First-principles data

1. LiLaW2Se8 (lithium lanthanum tungsten selenide) in I-4: PBEsol volume 26.3 Å³/atom
2. Ge2SiN4 in I-42d, biaxially strained by -2% in the (001) plane: PBE energy relative to the unstrained cell 7.749 meV/atom, mean in-plane stress, positive in tension -5.395 GPa
3. Mg14CuCoO16 (magnesium copper cobalt oxide) in P4/mmm, biaxially strained by -3% in the (001) plane: PBE calculated band gap 0.00 eV
4. SrLaAlO4 (LSAO) in I4mm: r2SCAN (remark: without LO-TO splitting) top optical phonon 666 cm-1
5. InGa5P6 (indium gallium phosphide) in P3m1: GFN1-xTB (tight binding) bulk modulus 71 GPa
6. MnLi2C2O6 in P21/c: PBE+U largest spin moment on one atom 4.640 μB
7. TaNb5N6 in Pmm2, +2% uniaxial strain along [100]: MACE-MPA-0 (machine-learned potential) energy relative to the unstrained cell 6.764 meV/atom, uniaxial stress, positive in tension 9.849 GPa
8. intermetallic CuIn in P-3m1: PBE density of states within about 0.2 eV of the Fermi level 0.373 states/eV per atom
9. Ti3Fe5P4 (titanium iron phosphide) in Pm: PBE largest spin moment on one atom 0.010 μB
10. Ti5S8 (titanium sulfide) in C2/m, biaxially strained by +1.2% in the (001) plane: r2SCAN lattice constant a 11.68 Å, lattice constant b 6.964 Å, lattice constant c 8.247 Å, density 3.429 g/cm³, mean distance to the nearest neighbour 2.425 Å, shortest distance from S to its first shell of neighbours 2.384 Å
11. Pt2Te3 (platinum telluride) in R-3m, uniaxial strain ε = +2.4% along [0001]: PBE+D3(BJ) density of states within about 0.2 eV of the Fermi level 0.283 states/eV per atom, energy relative to the unstrained cell 2.557 meV/atom, uniaxial stress, positive in tension 1.388 GPa
12. rhombohedral BFO in R3c: PBE (remark: not the ground state) volume 12.4 Å³/atom; vs measured: volume 12.40 Å³/atom (10 K, diffraction)
13. In2GaAlSe6 (indium gallium aluminum selenide), 2D sheet, isotropic in-plane strain of +6%: GLLB-SC hole mass (harmonic mean over directions) 0.654 m_e
14. Ni2AsBr in P-4m2, uniaxial strain ε = +1.2% along [100]: PBEsol volume 17.9 Å³/atom
15. NaBiSe2 (sodium bismuth selenide) in P4/mmm: PBE density 6.124 g/cm³, mean distance to the nearest neighbour 2.902 Å, lattice constant a 4.268 Å, lattice constant c 5.803 Å, mean distance from the Se site to its 6 nearest neighbours 2.979 Å; vs measured: NaBiSe2 (NaCl type, disordered cations, Fm-3m): density 6.4 g/cm³ (powder, pycnometer)
16. matlockite-type CaFCl: r2SCAN (remark: without LO-TO splitting) top optical phonon 351 cm-1
17. WSe3 (tungsten triselenide) in P6/mmm: PET-MAD-S 1.6 (machine-learned potential) volume 31.2 Å³/atom
18. Al4Te2SeS in P3m1, biaxially strained by -3% in the (0001) plane: GW (G0W0 from PBEsol) calculated band gap 1.13 eV
19. antiperovskite Li3OF in Pm-3m: PBEsol density 1.909 g/cm³, mean distance to the nearest neighbour 1.975 Å, lattice constant a 3.648 Å, mean distance from the F site to its 12 nearest neighbours 2.580 Å
20. In5P2As3 in R3m, biaxially strained by +0.75% in the (11-20) plane: PBEsol energy relative to the unstrained cell 1.035 meV/atom, mean in-plane stress, positive in tension 0.838 GPa
21. CaGa2H2 (calcium gallium hydride) in P-3m1: PET-OMat-S (machine-learned potential) elastic constant C44 31.78 GPa, Poisson's ratio (Hill average) 0.227, longitudinal speed of sound in a polycrystal 4.611 km/s, transverse speed of sound in a polycrystal 2.739 km/s, elastic Debye temperature 370.7 K
22. SrPbRu2O6 in I-42m: RPBE net moment 0.34 μB/atom
23. CuBiBr4 (copper bismuth bromide) in Cmmm: r2SCAN mean electron mass 0.36 m_e
24. KMnAs (potassium manganese arsenide) in P4/nmm: PET-OMat-S (machine-learned potential) shear modulus (Hill average) 15.99 GPa, Young's modulus (Hill average) 35.81 GPa, Poisson's ratio (Hill average) 0.120, longitudinal speed of sound in a polycrystal 3.231 km/s, transverse speed of sound in a polycrystal 2.124 km/s, elastic Debye temperature 232.6 K
25. Zr2N2O in C2/m: WC (remark: doubtful: it includes the strain energy of another functional's geometry) energy relative to the P21/m structure -46.09 meV/atom
26. CaMgCd2Cl8 (calcium magnesium cadmium chloride) in P2/m: PBEsol+D3(BJ) mean electron mass 0.45 m_e
27. Ge3Sn3N8 in P-6, biaxially strained by +2.4% in the (0001) plane: PET-MAD-S 1.6 (machine-learned potential) volume 14.9 Å³/atom
28. NbZrC2 (niobium zirconium carbide) in P4/mmm: PBEsol density of states within about 0.2 eV of the Fermi level 0.310 states/eV per atom, mean Fermi velocity 6.702 10⁵ m/s
29. Au3Sr2Sb3O8 in R32: SevenNet-0 (machine-learned potential) volume 16.1 Å³/atom
30. KLaSn2O6 (potassium lanthanum tin oxide) in P4/mmm: LDA calculated band gap 1.41 eV
31. NbMo3 in R-3m: PBE density of states within about 0.2 eV of the Fermi level 0.507 states/eV per atom, mean Fermi velocity 7.230 10⁵ m/s
32. Co3O2F4 in Pmn21: RPBE (remark: not the ground state; doubtful: it includes the strain energy of another functional's geometry) energy of formation -1.41 eV/atom